Computed values

According to r2SCAN, Na2SiP2 in Ibam (remark: without LO-TO splitting) has a top zone-centre optical mode of 502 cm⁻¹.
At the r2SCAN level, HfSn2O6 in P-31m (under uniaxial strain of +1.2% in the [0001] direction) (remark: without LO-TO splitting) shows a top zone-centre optical mode of 721 cm⁻¹.
At the rev-vdW-DF2 level, LaSI in R-3m (remark: without LO-TO splitting) shows a top zone-centre optical mode of 256 cm⁻¹.
At the PBEsol level, ZrSi2C3 in P3m1 (remark: without LO-TO splitting) shows a top zone-centre optical mode of 887 cm⁻¹.
At the PET-OMat-S (machine-learned potential) level, Hf2ZrRh in P4/mmm (remark: without LO-TO splitting) shows a top zone-centre optical mode of 172 cm⁻¹.
At the r2SCAN level, B19 TiAu martensite (remark: without LO-TO splitting) shows a top zone-centre optical mode of 211 cm⁻¹.
At the PBEsol level, Ga3P2Sb in P-4m2 (in the unit cell of Al3P2Sb) (remark: without LO-TO splitting) shows a top zone-centre optical mode of 349 cm⁻¹. In the lab, Ga3P2Sb (alloy, F-43m) shows a highest zone-centre phonon of 335 cm⁻¹ (film, Raman scattering).
At the r2SCAN level, BAl4Sb5 in I-4 (remark: without LO-TO splitting) shows a top zone-centre optical mode of 506 cm⁻¹.
According to r2SCAN, BeNaAgSiSe4 in I-4 (remark: without LO-TO splitting) has a top zone-centre optical mode of 488 cm⁻¹.
According to MACE-MPA-0 (machine-learned potential), Ba2LaSbO6 in Fm-3m (in the unit cell of Ba2HoSbO6) (remark: without LO-TO splitting) has a top zone-centre optical mode of 807 cm⁻¹.
At the r2SCAN level, ZnTe in F-43m (+2.25% shear strain between [001] and [110]) (remark: without LO-TO splitting) shows a top zone-centre optical mode of 178 cm⁻¹. Experiment gives unstrained ZnTe (zinc blende, F-43m) a highest zone-centre phonon of 177 cm⁻¹ (single crystal, 300 K, off-resonance Raman).
According to PBEsol, RhNi2Mg3 in P4/mmm (remark: without LO-TO splitting) has a top zone-centre optical mode of 330 cm⁻¹.
At the SOGGA level, CaSF in C2/m (remark: without LO-TO splitting) shows a top zone-centre optical mode of 523 cm⁻¹.
At the r2SCAN level, FeRhPt4 in Amm2 (remark: doubtful; without LO-TO splitting) shows a top zone-centre optical mode of 194 cm⁻¹.
At the PBEsol level, NaKSe in F-43m (remark: without LO-TO splitting) shows a top zone-centre optical mode of 154 cm⁻¹.
According to r2SCAN, Zn2Mg2SeTe3 in R3m (in the unit cell of Cd2Mg2SeTe3) (remark: without LO-TO splitting) has a top zone-centre optical mode of 255 cm⁻¹.
According to r2SCAN, Cs2HfBr2I4 in C2/m (remark: without LO-TO splitting) has a top zone-centre optical mode of 198 cm⁻¹.
According to PET-MAD-S 1.6 (machine-learned potential), Ga2Al5P4As3 in R3m (remark: without LO-TO splitting) has a top zone-centre optical mode of 459 cm⁻¹.
At the PBEsol level, Cs6Te2SeS in P3 (remark: without LO-TO splitting) shows a top zone-centre optical mode of 362 cm⁻¹.
According to PBEsol, Ta2W4Nb in R-3m (remark: without LO-TO splitting) has a top zone-centre optical mode of 246 cm⁻¹.
At the PBEsol level, Sc3Ru2Ir in P4/mmm (remark: without LO-TO splitting) shows a top zone-centre optical mode of 307 cm⁻¹.
At the LDA level, TiZn2Si in P4/mmm (+2% biaxial strain parallel to (001), zero out-of-plane strain) (remark: without LO-TO splitting) shows a top zone-centre optical mode of 316 cm⁻¹.
According to PBEsol, SrSc2HfO6 in R3 (remark: without LO-TO splitting) has a top zone-centre optical mode of 673 cm⁻¹.
According to PET-OMAD-S (machine-learned potential), Ag5Sn in R32 (+1.2% (10-10) biaxial strain) (remark: without LO-TO splitting) has a top zone-centre optical mode of 156 cm⁻¹.
At the HSE06+D3 level, CSe2 in Cmce (at 3 GPa) (remark: without LO-TO splitting) shows a top zone-centre optical mode of 1333 cm⁻¹.
At the HSE06 level, YAl2S3 in P-3m1 (remark: without LO-TO splitting) shows a top zone-centre optical mode of 357 cm⁻¹.
At the HSE06+D3 level, KH2I in Pmmn (remark: without LO-TO splitting) shows a top zone-centre optical mode of 4342 cm⁻¹.
At the PET-OMAD-S (machine-learned potential) level, AgAlS2 in P3m1 (-1% (10-10) biaxial strain) (remark: without LO-TO splitting) shows a top zone-centre optical mode of 448 cm⁻¹.
According to PBEsol, AlGa3O4 in C2 (remark: without LO-TO splitting) has a top zone-centre optical mode of 669 cm⁻¹.
According to HSE06, SiGe4C in P3m1 (remark: without LO-TO splitting) has a top zone-centre optical mode of 660 cm⁻¹.
According to PBE0, cubic CdSe in F-43m (under uniaxial strain of +1.5% in the [110] direction) (remark: without LO-TO splitting) has a top zone-centre optical mode of 163 cm⁻¹. In the lab, unstrained CdSe (zincblende, F-43m) shows a zone-centre TO phonon of 169 cm⁻¹ (300 K).
According to r2SCAN, wolframite-type NiMoO4 (-3% biaxial strain parallel to (001), zero out-of-plane strain) (remark: not the ground state; without LO-TO splitting) has a top zone-centre optical mode of 870 cm⁻¹. In the lab, unstrained NiMoO4 (P2/c) shows a highest zone-centre phonon of 852 cm⁻¹ (polycrystal, 295 K, Raman spectroscopy).